{"compound": "alpha-quartz O2Si", "system": "(0001) surface, 10.9 Å film", "method": "PBEsol", "electron affinity [eV]": 4.65, "measured": "O2Si (amorphous): electron affinity = 0.9 eV (298 K)"}
{"compound": "zinc-blende GaP", "space_group": "F-43m", "system": "(1 1 0) surface, 7.7 Å film", "method": "PBEsol+D3", "electron affinity [eV]": 4.25, "measured": "electron affinity = 3.74 eV ((110) face, photoemission ionisation energy less the band gap)"}
{"compound": "Cd3SeTe2", "space_group": "Imm2", "system": "(0 1 0) surface, 20.6 Å film", "method": "PBE", "electron affinity [eV]": 4.46}
{"compound": "BiNbC2", "space_group": "R3m", "system": "sheet, 1 layer", "method": "r²SCAN+rVV10", "remark": "doubtful", "electron affinity [eV]": 5.02}
{"compound": "Ge3Si2Sn", "space_group": "Imm2", "system": "(0 1 0) surface, 6.1 Å film, hydrogen-capped", "method": "PBEsol", "electron affinity [eV]": 3.33}
{"compound": "Ga4In4S3SeTe4", "system": "two-dimensional crystal", "method": "LDA", "remark": "doubtful", "electron affinity [eV]": 4.20}
{"compound": "chalcopyrite AgGaSe2", "system": "(1 1 0) surface, 8.4 Å film", "method": "LDA", "electron affinity [eV]": 4.36}
{"compound": "BrIK2", "space_group": "P4/mmm", "system": "(1 1 0) surface, 8.9 Å film", "method": "PBE+rVV10L", "electron affinity [eV]": 2.05}
{"compound": "InN", "system": "thin film exposing the (110) face, about 11 Å thick, with Ga for the outermost In", "method": "MS2", "electron affinity [eV]": 5.18}
{"compound": "MgZnSe2", "space_group": "R3m", "system": "(11-20) surface, 6.1 Å film", "method": "LDA", "electron affinity [eV]": 3.73}
{"compound": "MgO", "space_group": "Fm-3m", "system": "(001) surface, 10.5 Å film", "method": "HSE06@PBE", "electron affinity [eV]": 1.30, "measured": "MgO (Fm-3m): electron affinity = 1 eV"}
{"compound": "AlN3Sc2", "space_group": "C2/c", "system": "(0 1 0) surface, 9.3 Å film", "method": "RPBE", "electron affinity [eV]": 2.86}
{"compound": "I2Mg", "system": "Te replacing I (TeI) in a sheet, 1 in 24", "method": "HSE06", "electron affinity [eV]": 5.71}
{"compound": "S2Sb2Te", "system": "two-dimensional crystal", "method": "HSE06+D3(BJ)", "electron affinity [eV]": 4.25}
{"compound": "Cd3SSeTe", "space_group": "Imm2", "system": "(100) surface, 8.9 Å film", "method": "PBE", "electron affinity [eV]": 4.27}
{"compound": "HLiO", "system": "two-dimensional crystal", "method": "HSE03", "electron affinity [eV]": 1.09}
{"compound": "GaInSe2", "space_group": "R3m", "system": "two-dimensional crystal, 1 layer", "method": "PBE+D3(BJ)", "remark": "doubtful", "electron affinity [eV]": 4.24}
{"compound": "CdCl2", "space_group": "R-3m", "system": "two-dimensional crystal, 3 layers", "method": "PBEsol+D3(BJ)", "electron affinity [eV]": 4.44}
{"compound": "ZB InP", "system": "(1 1 0) surface, 10.4 Å film", "method": "HSE06@PBE", "electron affinity [eV]": 3.88, "measured": "electron affinity = 4.38 eV (single crystal, (110) face, photoelectric threshold minus gap)"}
{"compound": "4H-SnS2", "space_group": "P63mc", "system": "sheet, 2 layers", "method": "r²SCAN+rVV10", "electron affinity [eV]": 5.28, "measured": "SnS2 (P-3m1): electron affinity = 4.16 eV (single crystal, 300 K, slight surface contamination, possible band bending, XPS and IPES)"}
{"compound": "2H-WSSe", "space_group": "P63mc", "system": "sheet, 3 layers", "method": "PBE+D3(BJ)", "remark": "doubtful", "electron affinity [eV]": 3.30}
{"compound": "Cl2Mg", "system": "two-dimensional crystal", "method": "LDA", "electron affinity [eV]": 3.09}
{"compound": "GeO4Si", "space_group": "P2_1", "system": "(1 0 0) surface, 13.2 Å film", "method": "PBE", "electron affinity [eV]": 5.46}
{"compound": "PbS", "space_group": "P6_3mc", "system": "(10-10) surface, 3.6 Å film", "method": "PW91", "electron affinity [eV]": 3.45, "measured": "PbS (Fm-3m): electron affinity = 4.6 eV (300 K)"}
{"compound": "Cs2TlFeF6", "space_group": "Fm-3m", "system": "(110) surface, 6.6 Å film", "method": "PBE", "electron affinity [eV]": 3.77}
{"compound": "C2GeSi3", "space_group": "C2", "system": "(1 0 0) surface, 9.9 Å film", "method": "PBEsol", "electron affinity [eV]": 4.73}
{"compound": "Mg3O4Zn", "space_group": "C2/m", "system": "(0 1 0) surface, 4.5 Å film", "method": "PBE+D3(BJ)", "electron affinity [eV]": 3.74}
{"compound": "tetradymite-type Sb2SeTe2", "space_group": "R-3m", "system": "two-dimensional crystal, 2 layers", "method": "r²SCAN+D3(BJ)", "electron affinity [eV]": 4.25}
{"compound": "Ge2Sc2SeTe4", "space_group": "Cm", "system": "(0 1 0) surface, 8.6 Å film", "method": "PBEsol", "electron affinity [eV]": 3.99}
{"compound": "AlLaO3", "space_group": "I4/mcm", "system": "(1 0 0) surface, 10.8 Å film", "method": "WC", "electron affinity [eV]": 2.44}
{"compound": "As2Br3Cl3I6Sb2", "system": "two-dimensional crystal", "method": "MS2", "remark": "doubtful", "electron affinity [eV]": 3.85}
{"compound": "ilmenite-type LiAsO3", "space_group": "R-3", "system": "(11-20) surface, 9.6 Å film", "method": "PBE", "electron affinity [eV]": 4.48}